C$_{2}$Hf$_{2}$NTa (P$\bar{3}$m1) by PBEsol => elastic constant C$_{33}$ 515.7 GPa, elastic constant C$_{44}$ 229.8 GPa, Drude plasma energy ħω_p averaged over directions 5.872 eV, Drude plasma frequency for light polarized in the basal plane 6.333 eV, bare c-axis plasma frequency ω$_{p}$,c 4.818 eV, mean ρ$_{0}$ × λ over crystal directions 11.57 10⁻¹⁶ Ω m²
chalcopyrite cadmium silicon arsenide by PBEsol => elastic constant C$_{33}$ 86.60 GPa, elastic constant C$_{44}$ 43.84 GPa, VRH Poisson's ratio 0.293, isotropic aggregate V$_{P}$ 4.662 km/s, shear sound speed (polycrystalline) 2.523 km/s, θ$_{D}$ from the mean sound velocity 291.4 K
C$_{3}$Nb$_{2}$Si$_{2}$ (I4/mmm) by r2SCAN => elastic constant C$_{33}$ 411.7 GPa, elastic constant C$_{44}$ 70.66 GPa, VRH Poisson's ratio 0.299, isotropic aggregate V$_{P}$ 7.616 km/s, shear sound speed (polycrystalline) 4.079 km/s, θ$_{D}$ from the mean sound velocity 603.4 K
MoNTa (P4/nmm) by PBEsol => elastic constant C$_{33}$ 561.0 GPa, elastic constant C$_{44}$ 147.6 GPa, VRH Poisson's ratio 0.265, isotropic aggregate V$_{P}$ 6.582 km/s, shear sound speed (polycrystalline) 3.723 km/s, θ$_{D}$ from the mean sound velocity 536.0 K
cristobalite-type boron arsenate by PBEsol => elastic constant C$_{33}$ 106.2 GPa, elastic constant C$_{44}$ 49.09 GPa, VRH Poisson's ratio 0.189, isotropic aggregate V$_{P}$ 5.470 km/s, shear sound speed (polycrystalline) 3.388 km/s, θ$_{D}$ from the mean sound velocity 491.2 K
LaRuGa (P4/nmm) by PBEsol => elastic constant C$_{33}$ 84.81 GPa, elastic constant C$_{44}$ 4.97 GPa, Drude plasma energy ħω_p averaged over directions 2.558 eV, Drude plasma frequency for light polarized in the basal plane 2.548 eV, bare c-axis plasma frequency ω$_{p}$,c 2.578 eV, mean ρ$_{0}$ × λ over crystal directions 27.68 10⁻¹⁶ Ω m²
CuGaTi$_{2}$ (P4/mmm) by PBEsol => elastic constant C$_{33}$ 188.5 GPa, elastic constant C$_{44}$ 106.3 GPa, Drude plasma energy ħω_p averaged over directions 4.142 eV, Drude plasma frequency for light polarized in the basal plane 4.478 eV, bare c-axis plasma frequency ω$_{p}$,c 3.373 eV, mean ρ$_{0}$ × λ over crystal directions 10.59 10⁻¹⁶ Ω m²
Hf$_{2}$N$_{4}$TiZr (P4mm) by PBEsol => elastic constant C$_{33}$ 597.4 GPa, elastic constant C$_{44}$ 129.5 GPa, VRH Poisson's ratio 0.247, isotropic aggregate V$_{P}$ 6.952 km/s, shear sound speed (polycrystalline) 4.027 km/s, θ$_{D}$ from the mean sound velocity 597.0 K
RuIr (P-6m2) by PBEsol => elastic constant C$_{33}$ 721.7 GPa, elastic constant C$_{44}$ 131.4 GPa, VRH Poisson's ratio 0.289, isotropic aggregate V$_{P}$ 5.893 km/s, shear sound speed (polycrystalline) 3.209 km/s, θ$_{D}$ from the mean sound velocity 445.4 K
AlB2-type titanium diboride (P6/mmm) by PBE => elastic constant C$_{33}$ 451.0 GPa, elastic constant C$_{44}$ 256.5 GPa, VRH Poisson's ratio 0.123, isotropic aggregate V$_{P}$ 11.53 km/s, shear sound speed (polycrystalline) 7.558 km/s, θ$_{D}$ from the mean sound velocity 1205 K [lab value: C33 = 439.3 GPa (single crystal), C44 = 260 GPa (single crystal, dynamic resonance), Poisson's ratio = 0.11 (AlB2 type), longitudinal speed of sound = 10.79 km/s (ceramic, sample density 4.36 g/cm3), transverse speed of sound = 7.53 km/s (polycrystal, 293 K, evaluation of measured elastic moduli), Debye temperature = 820 K (calorimetric, low-temperature heat capacity)]
AgCu$_{2}$Ni (P4/mmm) by PBEsol => elastic constant C$_{33}$ 195.0 GPa, elastic constant C$_{44}$ 88.82 GPa, Drude plasma energy ħω_p averaged over directions 5.919 eV, Drude plasma frequency for light polarized in the basal plane 5.780 eV, bare c-axis plasma frequency ω$_{p}$,c 6.188 eV, mean ρ$_{0}$ × λ over crystal directions 8.982 10⁻¹⁶ Ω m²
C$_{2}$TaVW (R3m) by r2SCAN => elastic constant C$_{33}$ 491.8 GPa, elastic constant C$_{44}$ 161.2 GPa, Drude plasma energy ħω_p averaged over directions 5.684 eV, Drude plasma frequency for light polarized in the basal plane 5.162 eV, bare c-axis plasma frequency ω$_{p}$,c 6.605 eV, mean ρ$_{0}$ × λ over crystal directions 7.906 10⁻¹⁶ Ω m²